Calculated properties

DFT-PBEsol run on TiSiO4 [C2/m], +3% uniaxial strain along [010] finished: average volume per atom = 10 Å^3/atom
PET-OMAD-S (machine-learned potential) run on SbSn [P4/mmm] finished: average volume per atom = 28 Å^3/atom [experiment: SbSn (Fm-3m): volume 28.79 Å³/atom (diffraction)]
SevenNet-l3i5+D3(BJ) (machine-learned potential) run on Pt2S7SeSn2 [Cm], uniaxially strained by +3% along [100] finished: average volume per atom = 21 Å^3/atom
DFT-PBE run on Hf2SnSiO8 [I-4m2], +2% biaxial strain in the (001) plane finished: average volume per atom = 12 Å^3/atom
DFT-PBE run on HfN2Ti [P-6m2] finished: average volume per atom = 11 Å^3/atom
DFT-PBEsol run on BIn2Sb3 [P-3m1], -2% isotropic strain within the (11-20) plane finished: average volume per atom = 23 Å^3/atom
PET-MAD-S 1.6 (machine-learned potential) run on Mg3HgSTe3 [Pmm2] finished: average volume per atom = 31 Å^3/atom
MACE-MPA-0 (machine-learned potential) run on tetragonal BaNi2As2 [I4/mmm], +3% uniaxial strain along [001] finished: average volume per atom = 20 Å^3/atom
WC run on As2GaIn3P2 [Cm] finished: average volume per atom = 26 Å^3/atom
DFT-r2SCAN run on O8SiSnZn4 [I-4] finished: average volume per atom = 12 Å^3/atom
revTPSS run on spinel N4Sn3 finished: average volume per atom = 13 Å^3/atom
DFT-PBE run on HfMoTiO6 [Imm2] finished: average volume per atom = 10 Å^3/atom